Computed values

* orthorhombic GeMoSi3Zr [Amm2], uniaxially strained by -2.25% along [100]: DFT (PBEsol) mean atomic volume 14.9 Å^3/atom
* tetragonal H6Pb2Zn [I4/mmm]: rev-vdW-DF2 mean atomic volume 12.0 Å^3/atom
* orthorhombic CuO2 [Cmcm], at 20 GPa: DFT-LDA mean atomic volume 7.9 Å^3/atom; vs experiment: CuO2 (Fmmm) at ambient pressure: volume 18.93 Å³/atom (diffraction)
* orthorhombic Ba2BiO6Ta [Pmm2], (100) biaxial strain, ε = +1.5%: vdW-DF2 mean atomic volume 19.5 Å^3/atom
* covellite CuS, uniaxially strained by +1.2% along [0001]: r2SCAN+D3(BJ) mean atomic volume 16.6 Å^3/atom; vs experiment: unstrained CuS (P63/mmc): volume 17.01 Å³/atom (diffraction)
* hcp Fe [P63/mmc]: RPBE mean atomic volume 10.4 Å^3/atom; vs experiment: Fe (Im-3m): volume 11.78 Å³/atom (298 K, diffraction)
* tetragonal CFe4SnTi2 [P4/mmm], at 2.5 GPa: SevenNet-l3i5 (machine-learned potential) (remark: doubtful: it relaxed to a cell whose proportions differ from the given one's by over 8%) mean atomic volume 11.9 Å^3/atom
* rhombohedral ordered Zr0.5Ti0.5N [R-3m], (0001) biaxial strain, ε = +3%: BLYP mean atomic volume 11.7 Å^3/atom
* tetragonal ordered SrTi0.5Hf0.5O3 [P4/mmm]: r2SCAN meta-GGA mean atomic volume 12.9 Å^3/atom
* tetragonal Al2LaO6Y [I-42m], uniaxially strained by +0.8% along [100]: DFT (PBEsol) mean atomic volume 10.5 Å^3/atom
* Zn2GeSiN4 [P21]: r2SCAN meta-GGA mean atomic volume 10.8 Å^3/atom
* rhombohedral CaLi4MgSi2 [R3m]: PET-OMat-S (machine-learned potential) mean atomic volume 18.9 Å^3/atom
* A15 V3Si [Pm-3n], at 8 GPa: DFT-LDA mean atomic volume 11.9 Å^3/atom; vs experiment: V3Si (Pm-3n) at ambient pressure: volume 13.03 Å³/atom (diffraction)
* ScInGaAlO6 [R3], +3% biaxial strain in the (0001) plane: DFT (PBE) mean atomic volume 11.2 Å^3/atom
* monoclinic In2N4ScY [Cm], (100) biaxial strain, ε = -1%: PET-MAD-S 1.6 (machine-learned potential) mean atomic volume 12.6 Å^3/atom
* monoclinic GaPRu2 [P21]: DFT (PBE) mean atomic volume 14.0 Å^3/atom
* monoclinic Ca3Fe2P4Zn2 [C2/m]: DFT (PBE) mean atomic volume 19.0 Å^3/atom
* tetragonal GeO4Zr [I-4m2]: DFT (PBE) mean atomic volume 13.0 Å^3/atom; vs experiment: GeO4Zr (I41/a): volume 10.41 Å³/atom (diffraction)
* cubic KP4Sc3V [P-43m], (001) biaxial strain, ε = -1.2%: PET-OMat-S (machine-learned potential) mean atomic volume 27.3 Å^3/atom
* rhombohedral ordered EuSe0.5Te0.5 [R-3m], (0001) biaxial strain, ε = -1.6%: SevenNet-l3i5 (machine-learned potential) mean atomic volume 31.8 Å^3/atom
* trigonal ordered In0.75Ga0.25Se [P3m1], uniaxially strained by +2% along [11-20]: PET-OMat-S+D3(BJ) (machine-learned potential) mean atomic volume 28.5 Å^3/atom
* 3R-MoTe2: DFT-LDA mean atomic volume 24.9 Å^3/atom; vs experiment: MoTe2 (P63/mmc): volume 24.96 Å³/atom (diffraction)
* tetragonal O2SnZn [P4mm]: vdW-DF-cx mean atomic volume 16.4 Å^3/atom
* Ag4ClI3 [P3m1]: PBE+D3(BJ) mean atomic volume 29.3 Å^3/atom
* IrMoO5 [Amm2], -0.8% biaxial strain in the (001) plane: PET-OMat-S (machine-learned potential) mean atomic volume 13.2 Å^3/atom
* cubic In [Fm-3m]: SevenNet-l3i5 (machine-learned potential) mean atomic volume 27.6 Å^3/atom; vs experiment: In (I4/mmm): volume 26.14 Å³/atom (diffraction)
* tetragonal CdO2Sn [P4mm], at 2 GPa: r2SCAN+D3(BJ) mean atomic volume 15.8 Å^3/atom
* rhombohedral Co3RuSi4 [R3], (0001) biaxial strain, ε = +2%: DFT (PBEsol) mean atomic volume 11.5 Å^3/atom
* trigonal Co2Ir [P-3m1]: DFT (PBEsol) (remark: not the ground state) mean atomic volume 11.9 Å^3/atom
* L12 Rh3Ta [Pm-3m]: PET-OMat-S (machine-learned potential) mean atomic volume 14.7 Å^3/atom; vs experiment: volume 14.38 Å³/atom (diffraction)
* tetragonal O3PbZr [P4mm]: MACE-MPA-0 (machine-learned potential) mean atomic volume 15.2 Å^3/atom; vs experiment: O3PbZr (Pbam): volume 14.25 Å³/atom (300 K, diffraction)
* tetragonal Cd2HgS3 [I-4m2], (001) biaxial strain, ε = -1%: Stillinger-Weber (force field) mean atomic volume 24.6 Å^3/atom